DFT results

[DFT (r2SCAN)] CdMg in P4/mmm: average volume per atom = 20.9 Å^3/atom; vs measured: CdMg (Pmma): volume = 21.31 Å³/atom (diffraction)
[PET-OMAD-S (machine-learned potential)] GaAl4P4Bi in R3m (remark: without LO-TO splitting): highest phonon wavenumber at q = 0 (without LO–TO splitting) = 445 cm⁻¹
[MACE-MPA-0 (machine-learned potential)] SnCu6O8 in Fm-3m: B_0 = 126 GPa
[DFT (PBEsol)] Y4HfPt5 in P4/mmm: electronic DOS in a window of about ±0.2 eV centered on the Fermi energy = 0.643 states/eV per atom
[DFT (r2SCAN)] Au2SrBaO8 in P1: D_calc = 6.749 g cm⁻³, mean nearest-neighbour distance = 1.855 Å, lattice parameter along the a axis = 4.787 Å, unit-cell edge length b = 5.873 Å, cell parameter along the c axis = 6.669 Å, mean distance d_avg of the 4 nearest atoms from the Au site = 2.018 Å
[DFT (r2SCAN)] titanium monosulfide in P63/mmc, at a pressure of 3 GPa (remark: doubtful: the average over energy may be far from the value at the Fermi level itself, and can even change the other way): electronic DOS in a window of about ±0.2 eV centered on the Fermi energy = 0.601 states/eV per atom
[PBEsol+DMFT] Ir2Nb3Zr3 in Pmm2: largest long-lived d-shell local moment in the paramagnetic state = 0.105 μB, largest equal-time local magnetic moment of any d shell = 1.740 μB, quasiparticle mass renormalization = 1.050
[SG4] silver(I) arsenate in P-43n, at a pressure of 2 GPa: electronic DOS in a window of about ±0.4 eV centered on the Fermi energy = 0.315 states/eV per atom
[hybrid DFT (HSE06)] InAg7 in Fm-3m: minimum optical phonon frequency ω_min at the Γ point (imaginary modes negative) = 65.46 cm⁻¹
[rev-vdW-DF2] NbWS4 in P-6m2: electronic DOS in a window of about ±0.2 eV centered on the Fermi energy = 0.455 states/eV per atom
[WC] silver aluminium sulfide in P42/m (remark: doubtful: it relaxed to a cell whose proportions differ from the given one's by over 8%): theoretical minimum vertical band gap = 3.206 eV; vs measured: AgAlS2 (I-42d): band gap = 3.13 eV (single crystal, room-temperature gap)
[PBEsol+DMFT] TiOsFeAl in F-43m, +1.2% biaxial strain in the (001) plane: theoretical energy band gap = 0.00 eV